DFT results

| Crystal | Space group | Case | experiment | Method | Remark | Result |
|---|---|---|---|---|---|---|
| Mo₃Cu | Pm-3m | - | - | WC | - | electronic DOS in a window of about ±0.2 eV centered on the Fermi energy 0.577 states/eV per atom; ⟨vF⟩ 6.252 10⁵ m/s |
| Ni3Sn-type Ni₃Zr | - | - | - | DFT-PBEsol | - | formation energy per atom -0.5 eV per atom |
| β-BaCu₂S₂ | - | - | a = 3.91 Å | DFT-r2SCAN | - | unit cell dimension a 3.888 Å; unit-cell parameter c 12.63 Å; crystal density 5.714 g/cm3; mean NN distance 2.565 Å |
| ZnIn₂ | Fm-3m | - | - | PET-OMat-S (machine-learned potential) | - | lowest optical phonon frequency at Γ (imaginary shown as negative) 93.91 cm^-1 |
| AuCu3-type ScPd₃ | - | - | a = 3.982 Å (diffraction) | DFT-PBEsol | - | crystal density 9.866 g/cm3; mean NN distance 2.788 Å; unit cell dimension a 3.943 Å; average nearest-neighbor distance at the 12-coordinate Pd site 2.788 Å |
| Cu₂Al₃ | P-3m1 | - | - | PET-MAD-S 1.6 (machine-learned potential) | - | mean atomic volume 15 Å^3/atom |
| Co₂HfSi₂ | I4/mmm | - | - | DFT (LDA) | - | computed band gap Eg 0.0 eV |
| TaCuNiAl | P4mm | - | - | DFT-PBEsol | - | electronic DOS in a window of about ±0.2 eV centered on the Fermi energy 0.702 states/eV per atom; ⟨vF⟩ 4.528 10⁵ m/s; G_VRH 67.47 GPa; E_VRH 180.1 GPa; elastic modulus C11 220.3 GPa; elastic modulus C12 171.6 GPa |
| ordered In₀.₅Sc₀.₅N | P-4m2 | same cell size and shape as InGaN₂ | - | DFT-PBEsol | - | mh* (harmonic average over directions) 0.961 mₑ |
| cubic NbC | - | ε_biax = -0.8% in the (111) plane | unstrained NbC (cubic, Fm-3m): resistivity = 51 μΩ cm | DFT-PBEsol | - | ρ(300 K) 17 μΩ cm |
| zinc-blende SiC | - | under 10 GPa | SiC (β (3C), F-43m) at ambient pressure: bulk modulus = 225 GPa (298 K, from elastic constants) | DFT-PBEsol | - | compression modulus 259 GPa |
| antifluorite Li2S | Fm-3m | - | - | DFT-PBE | - | electron band mass 0.40 mₑ |
| D022 VAl₃ | I4/mmm | ε_[110] = -2.4%, uniaxial | - | DFT-PBEsol | - | mean transverse normal strain 0.272 % |
| PbFCl-type BaFBr | - | - | bulk modulus = 42.5 GPa (Brillouin scattering and ultrasonic) | PET-OMAD-S (machine-learned potential) | - | compression modulus 40 GPa |
| BP | Fm-3m | - | BP (F-43m): band gap = 2.0 eV (298 K) | PBEsol+D3(BJ) | - | computed band gap Eg 0.0 eV |
| CaScSiH | P-6m2 | - | - | DFT-PBEsol | - | crystal density 2.557 g/cm3; mean NN distance 2.356 Å; unit cell dimension a 4.500 Å; unit-cell parameter c 4.226 Å; average distance from the Sc site to the atoms in its nearest-neighbour shell 2.113 Å |
| NaCl-type CaS | - | (001)-plane biaxial strain: +1.5%, cell clamped out of plane | unstrained CaS (Fm-3m): smallest direct gap = 5.34 eV | GLLB-SC | - | computed minimum vertical band gap 5.421 eV |
| Sc₂InN₃ | P-3m1 | - | - | GW (G0W0@PBE) | - | computed minimum vertical band gap 3.138 eV |
| ZrC₂ | P6/mmm | same cell size and shape as ZrB₂ | - | r2SCAN+SOC | - | electronic DOS in a window of about ±0.2 eV centered on the Fermi energy 0.308 states/eV per atom; ⟨vF⟩ 8.285 10⁵ m/s |
| LiNbO2 | P63/mmc | at 4 GPa | - | HSE06@PBE | - | computed minimum vertical band gap 2.466 eV |
| rock-salt ScP | - | - | a = 5.309 Å (NaCl type, 298 K), density = 3.28 g/cm³ (X-ray) | DFT-PBEsol | - | unit cell dimension a 5.254 Å; crystal density 3.478 g/cm3; mean NN distance 2.627 Å; mean nearest-neighbour (NN) distance of scandium for a coordination number of 6 2.627 Å |
| AgIr | P4/mmm | - | - | vdW-DF-cx | doubtful: it includes the strain energy of another functional's geometry | mixing enthalpy (reference states: Ir and Ag, both in space group Fm-3m) 594.3 meV per atom |
| double perovskite Ba₂ZnWO₆ | - | - | - | PBE0@PBE | - | computed minimum vertical band gap 5.600 eV |
| rock-salt KI | - | under 3 GPa | KI (NaCl type, Fm-3m) at ambient pressure: bulk modulus = 12.4 GPa (mean cation polyhedral modulus, equals crystal's by symmetry) | DFT-PBEsol | - | compression modulus 26 GPa |